Simulation summary

NiSr3N2O in P4/mmm, no. 123 / HSE06 hybrid DFT / largest single-site spin moment (m_max): 1.214 μ_B
C8H20AsLiO4 in C2/c, no. 15, at 6 GPa / PBEsol+D3(BJ) / largest single-site spin moment (m_max): 0.723 μ_B
PtVS4 in P-3m1, no. 164 / rev-vdW-DF2 / largest single-site spin moment (m_max): 1.115 μ_B
VBr3, two-dimensional structure / HSE06 hybrid DFT (remark: doubtful: the cells may be in different spin or electronic states, so their differences needn't come from the stated change) / largest single-site spin moment (m_max): 2.073 μ_B
Rb2PuCl6 in P-3m1 / PBEsol+SOC / largest single-site spin moment (m_max): 3.829 μ_B / largest orbital moment magnitude on any atom: 3.132 μ_B
FeCs2Se2 in Ibam, no. 72 / HSE06 hybrid DFT / largest single-site spin moment (m_max): 3.571 μ_B
RbCrTeO6 in P312 / r2SCAN+SOC / largest single-site spin moment (m_max): 1.153 μ_B / largest orbital moment magnitude on any atom: 0.005 μ_B
Mn2IrO4 in Imma, Imma order with 46% unlike pairs / v2-sregTM (remark: not the ground state) / largest single-site spin moment (m_max): 4.382 μ_B
Fe3N2 in I4/mmm, spins alternating (110) planes / HSE06 hybrid DFT / largest single-site spin moment (m_max): 3.241 μ_B
SnMoSe4 in Imm2, no. 44, on the lattice of ZrSnSe4 / r2SCAN+rVV10 / largest single-site spin moment (m_max): 1.786 μ_B
FeCs2BrF6 in I4/mmm, no. 139, spins alternating (110) planes / HSE06 hybrid DFT / largest single-site spin moment (m_max): 4.320 μ_B
CrRbS2O8 in P-3, no. 147 / Hartree-Fock / largest single-site spin moment (m_max): 2.924 μ_B
MnF6 in R-3, no. 148 / DFT-LDA / largest single-site spin moment (m_max): 0.938 μ_B
PtFeBa2N in P4/mmm, no. 123, at 4 GPa / HSE06 hybrid DFT (remark: doubtful: differences from other cells or methods may come from unequal k-meshes, smearings or other settings) / largest single-site spin moment (m_max): 2.629 μ_B
RuAg2Br6 in R-3, no. 148 / DFT-LDA / largest single-site spin moment (m_max): 0.520 μ_B
VBaS3 in Pm-3m, no. 221, at 2 GPa / rev-vdW-DF2 (remark: doubtful) / largest single-site spin moment (m_max): 0.260 μ_B
NiMoF6 in R-3, +2.4% uniaxial strain along [0001] / PBEsol+SOC / largest single-site spin moment (m_max): 1.517 μ_B / largest orbital moment magnitude on any atom: 0.147 μ_B
MnCa2Br6 in R-3, no. 148 / DFT-LDA / largest single-site spin moment (m_max): 4.271 μ_B
V3Se2Te4 in P-6m2, no. 187 / r2SCAN meta-GGA / largest single-site spin moment (m_max): 1.292 μ_B
InMoMg2O6 in R3, no. 146 / DFT-LDA / largest single-site spin moment (m_max): 0.690 μ_B
alpha-MnMoO4-type VCrO4 / PBEsol+SOC / largest single-site spin moment (m_max): 2.660 μ_B / largest orbital moment magnitude on any atom: 0.039 μ_B; vs experiment: VCrO4 (Cmcm): ordered moment = 2.1 μB (for Cr, 4.2 K)
MnBa3O4 in R-3c, no. 167 / r2SCAN meta-GGA / largest single-site spin moment (m_max): 2.796 μ_B
U3Sb4 in I-43d / r2SCAN meta-GGA / largest single-site spin moment (m_max): 2.225 μ_B; vs experiment: ordered moment = 1.72 μB (Th3P4 type, for U, U1-4 sites, net moment along [001])
OsCsF6 in R-3m, no. 166, +1% uniaxial strain along [1-100], other dimensions held / HSE06 hybrid DFT / largest single-site spin moment (m_max): 2.354 μ_B / strain energy Es: -0.122 meV per atom / longitudinal stress in uniaxial tension (+) or compression (−): 0.238 GPa
OsCl4 in Cmmm, no. 65, +1% biaxial strain in the (001) plane / HSE06+D3 / largest single-site spin moment (m_max): 1.477 μ_B / strain energy Es: 0.007 meV per atom / ⟨σ∥⟩ (tension positive): 0.178 GPa
KLiMnO2 in C2/m, spins alternating (010) planes / r2SCAN meta-GGA / largest single-site spin moment (m_max): 4.360 μ_B / E − EFM (FM-initialized reference): -0.11 meV per Mn atom
CoLiRbSe2 in I-4m2, no. 119 / HSE06 hybrid DFT (remark: not the ground state) / largest single-site spin moment (m_max): 2.549 μ_B
IrSr2O4 in P4/mmm, no. 123, -1% biaxial strain in the (100) plane / r2SCAN meta-GGA / largest single-site spin moment (m_max): 1.673 μ_B / strain energy Es: 2.090 meV per atom / ⟨σ∥⟩ (tension positive): -1.789 GPa; vs experiment: unstrained IrSr2O4 (tetragonal layered perovskite, I41/acd): ordered moment = 0.208 μB (single crystal, for Ir, 4 K, single-crystal neutron diffraction)
AlErP2O8 in I-4m2, no. 119, on the lattice of ErScP2O8 / DFT (PBEsol) / largest single-site spin moment (m_max): 2.901 μ_B
MnCs2F6 in P-3m1, no. 164 / HSE06 hybrid DFT / largest single-site spin moment (m_max): 2.896 μ_B / median of the optical transition energies: 14.99 eV
MgMn3SSe3 in P3m1 / PBEsol+SOC / largest single-site spin moment (m_max): 4.358 μ_B / largest orbital moment magnitude on any atom: 0.010 μ_B
NiO in I4/mmm, no. 139, spins parallel / MS-PBEl / largest single-site spin moment (m_max): 1.702 μ_B; vs experiment: NiO (Fm-3m): ordered moment = 1.81 μB (single crystal, for Ni, spin moment gS, neutron diffraction)